Crystal	Symmetry	System	measured	Method	Remark	Result
trigonal CrS2Se2W	P3m1	As_S defect (next to 3 Cr), -2% biaxial strain in the (0001) plane, 1/8 doping	-	PBE	doubtful: it includes the strain energy of another functional's geometry	energy of substitution 1.54 eV
trigonal MoN2Ta	P3m1	-	-	PBEsol	-	a-axis length 5.725 angstrom; unit-cell edge length c 5.743 angstrom
RuNiAl6	P-6m2	-	-	LDA	-	N(E) within ~0.4 eV of E_F 0.302 states/eV per atom
trigonal ordered Sc0.5Al0.5N	P3m1	(11-20) face, 10.0 Å thick layer	-	HSE06	-	conduction band minimum below the vacuum level 1.76 eV
monoclinic Ba2MnO3	C2/c	-	-	PET-OMat-S (machine-learned potential)	not the ground state	G_Hill 30.35 GPa; Young's modulus (Voigt–Reuss–Hill average) 78.72 GPa; Poisson's ratio (Hill) 0.297; polycrystalline longitudinal sound velocity 4.364 km s⁻¹; transverse acoustic velocity v_T in polycrystalline form 2.346 km s⁻¹; θ_D^el 292.5 K
Ga6AlAs6Sb	P1	neutral Al-on-Ga antisite (site 1 of 6), 28-atom cell, from the pure elements	-	PBEsol	doubtful	ΔE_f -0.17 eV
PbSb2O6	P-31m	W substituting for Sb, 1 in 12	-	PBEsol	doubtful: the moment doesn't fit the electron count, so bands are partly filled on this k-mesh	net magnetic moment of the simulation cell (spin only) 0.778 μ_B; highest spin moment of any atom 0.224 μ_B
rhombohedral BaHfO2	R3m	-	-	MACE-MPA-0 (machine-learned potential)	-	lowest zone-center optical phonon frequency (negative if imaginary) -27.87 cm⁻¹
tetragonal Ga3S4Sb	I4/mmm	-	-	PBEsol	-	ΔE_f -0.36 eV/atom
hexagonal Co2Mg	P6_3/mmc	Pt_Co defect (site 2 of 2), site fraction 1/24	-	PBEsol	-	energy of substitution -1.06 eV
beta-GaSe	P63/mmc	sheet, 1 layer	-	MACE-MPA-0+D3(BJ) (machine-learned potential)	-	energy of cleavage 0.33 J/m^2
Si9Ge3N16	P1	neutral Ge-on-Si antisite (site 4 of 9), 28-atom cell	-	GFN1-xTB (tight binding)	-	computed maximum bandgap in the neighbourhood of the Fermi energy 3.980 eV; computed highest occupied to lowest unoccupied eigenvalue gap 3.980 eV
trigonal ordered In0.5Al0.5N	P3m1	(11-20) face, 9.9 Å thick layer	In0.5Al0.5N (alloy, wurtzite, P63mc): optical gap = 2.56 eV (film, sputtered on sapphire, degenerate n-type 10^20-10^21 cm-3, Burstein-Moss shifted)	PBEsol	-	computed band-gap energy 1.03 eV
α-germanium(II) sulfide	-	free-standing 2D crystal, N = 2 layers	GeS (Pnma): electron affinity = 4.11 eV (photoemission ionisation energy minus band gap)	r2SCAN	-	conduction band minimum below the vacuum level 3.42 eV
monoclinic GeN2OSi	P2_1	(0 0 1) face, 19.2 Å thick layer	-	PBEsol	-	ionization energy 6.54 eV
MnZn3	P63/mmc	(0001) surface, 6.5 Å film	-	vdW-DF	-	net magnetic moment μ 0.95 μ_B/atom
monoclinic C3NbTa2	C2/m	(1 0 0) face, 13.3 Å thick layer	-	optB88-vdW	doubtful: it includes the strain energy of another functional's geometry	surface energy σ 1.75 J/m^2
W2S3Se	Pmc21	sheet, 1 layer	-	SevenNet-0+D3(BJ) (machine-learned potential)	-	energy of cleavage 0.51 J/m^2
chalcopyrite copper gallium selenide	I-42d	neutral Ga_Cu defect, pure-element reservoirs, 32-atom supercell	-	PBEsol	-	ΔE_f 1.53 eV
ScNbIr6B	F-43m	-	-	PBE	-	N(E) within ~0.4 eV of E_F 0.420 states/eV per atom
monoclinic AlGaN6Sc4	Cm	-	-	PBEsol	-	cell volume per atom 12.3 A^3/atom
cubic C3N6Na5	Im-3m	P_C defect, site fraction 1/6	-	PBE	-	energy of substitution 1.12 eV
monoclinic ordered Ge0.75Si0.25O2	C2/m	-	-	PBEsol	-	ΔE_f -2.03 eV/atom
Pb2SSe	P3m1	(11-20) surface, 8.4 Å film	-	LDA	doubtful: it includes the strain energy of another functional's geometry	surface energy σ 0.43 J/m^2
hexagonal boron nitride	P-6m2	-	a = 2.504, c = 6.661 Å (α, hexagonal); BN (cubic, zincblende, F-43m): density = 3.48 g/cm³ (theoretical density)	r2SCAN+rVV10	-	a-axis length 2.502 angstrom; unit-cell edge length c 6.449 angstrom; mass density 2.357 g cm⁻³; mean nearest-neighbor separation 1.445 angstrom; mean layer spacing 3.225 angstrom
rhombohedral ordered LiTa0.5Nb0.5O3	R3	-	-	r2SCAN	doubtful: it includes the strain energy of another functional's geometry	ΔE_f -2.92 eV/atom
rhombohedral aluminium sulphide	R-3c	(10-10) face, 5.2 Å thick layer	-	PBEsol	-	ionization energy 6.66 eV
hexagonal MoN2Zr	P-6m2	-	-	r2SCAN	-	N(E) within ~0.4 eV of E_F 0.401 states/eV per atom
AlCZr2 MAX phase	-	neutral Zr_Al defect, supercell size: 32 atoms	-	PBEsol	-	average outward relaxation of the first-neighbor shell around the defect 0.014 angstrom; maximum change in position of a host atom 0.086 angstrom
cubic InNb6Sn	Pm-3	Al_Sn defect, site fraction 1/4	-	PBE	doubtful: the average over energy may be far from the value at the Fermi level itself, and can even change the other way	N(E) within ~0.4 eV of E_F 1.233 states/eV per atom
TiTaGeSi3	C2	-	-	AM05	doubtful: it includes the strain energy of another functional's geometry	ΔE_f -0.59 eV/atom
L1₀-ordered AgAu	-	(1 1 0) face, 6.2 Å thick layer	-	PBE	-	mean nearest-neighbor separation 2.890 angstrom; film thickness (nucleus to nucleus) 4.163 angstrom; smallest interatomic separation 2.863 angstrom